Simulation summary

We ran PBE on CrTiNbN3 in P3m1 (-1% biaxial strain in the (0001) plane) and found that its volume is 9.6 Å³ per atom.
We ran r2SCAN on Hf2V2Si3Ge in Pm (+2.4% biaxial strain in the (001) plane) and found that its unit cell dimension a is 5.166 Å, its lattice parameter b is 3.724 Å, its c lattice constant is 6.977 Å, its density ρ is 8.120 g/cc, its ⟨dNN⟩ is 2.525 Å and its shortest V–neighbor distance in the first coordination shell is 2.519 Å.
We ran LDA on In₄TeSe₂S in P3m1 (remark: without LO-TO splitting) and found that its maximum zone-center phonon frequency (no LO-TO splitting) is 252 1/cm.
We ran PBEsol on NaAgB2Te4 in I422 and found that its unit cell dimension a is 7.691 Å, its c lattice constant is 6.027 Å, its density ρ is 6.175 g/cc and its ⟨dNN⟩ is 2.461 Å.
When Pb2HfTiO6 in Pmm2 is calculated with rVV10+U, the volume is 14.0 Å³ per atom.
We ran LDA on γ-TiAl and found that its volume is 15.2 Å³ per atom.
We ran r2SCAN on CoPdNi2Si8 in Cm (+0.8% biaxial strain in the (010) plane) and found that its volume is 13.6 Å³ per atom.
We ran CHGNet 0.3.0+D3(BJ) (machine-learned potential) on BiSbTe₃ in R3m and found that its volume is 32.5 Å³ per atom.
When NaLaTi₂O₆ (sodium lanthanum titanium oxide) in Pmm2 is calculated with MACE-MPA-0 (machine-learned potential), the E_form is -3.19 eV/atom.
We ran PBEsol on L12 Pt₃Zn in Pm3̄m and found that its volume is 14.6 Å³ per atom. Measurements on it find a volume of 14.75 Å³/atom (diffraction).
When epsilon-TiH₂ in I4/mmm (under biaxial strain of +1.6% in the (001) plane) is calculated with PET-OMAD-S (machine-learned potential) (remark: without LO-TO splitting), the maximum zone-center phonon frequency (no LO-TO splitting) is 1350 1/cm.
We ran LDA on AgCu2Co2 in R3m and found that its net magnetization is 0.67 μB per atom.